Calculated properties

Crystal  Space group  System  Functional  Remark  Result  measured
ZrNi5  Cmmm, orthorhombic  -  HSE06 hybrid DFT  -  energy of formation -0.17 eV per atom  ZrNi5 (F-43m): formation enthalpy -209.9 kJ/mol (powder, calorimetry)
barium peroxide  I4_1/amd, tetragonal  -  HSE06 hybrid DFT  doubtful: the run may have ended in a false, metastable or unconverged electronic or spin state  calculated band gap 0.00 eV  -
InB3P2Sb2  P-4m2, tetragonal  -  PET-MAD-S 1.6 (machine-learned potential)  -  energy of formation 0.14 eV per atom  -
NbGa  Cmcm, orthorhombic  -  DFT (PBEsol)  -  lowest optical phonon at the zone centre (negative if imaginary) 96.03 cm⁻¹  -
SmYO2Br2  Imma, orthorhombic  -  SevenNet-0 (machine-learned potential)  doubtful: it relaxed to a cell whose proportions differ from the given one's by over 8%  elastic Debye temperature 197.9 K  -
BaGe2O3  Imma, orthorhombic  -  DFT (PBEsol)  -  energy of formation -1.87 eV per atom  -
InGa3P2Sb2  R3m, rhombohedral  -  r2SCAN meta-GGA  -  density 5.057 g/cm³; mean distance to the nearest neighbour 2.490 Å; lattice constant a 4.164 Å; lattice constant c 41.30 Å; mean distance from the P site to its 4 nearest neighbours 2.463 Å  -
CaMn2P2  P-3m1  +1.5% uniaxial strain along [0001]  HISS  -  net moment 2.00 μB per atom  -
SrAuPdSi2  I-4m2  -  TM  -  volume 18.7 Å³ per atom  -
Ti6AgSn  P-6m2, hexagonal  -  r²SCAN+SOC  -  energy of formation -0.12 eV per atom  -
SnSi5  I-4m2, tetragonal  -  r²SCANh  -  calculated band gap 0.96 eV  -
V4CoAg  P4/mmm  on the lattice of Ti4CoAg  PBEsol+SOC  -  net moment 0.50 μB per atom  -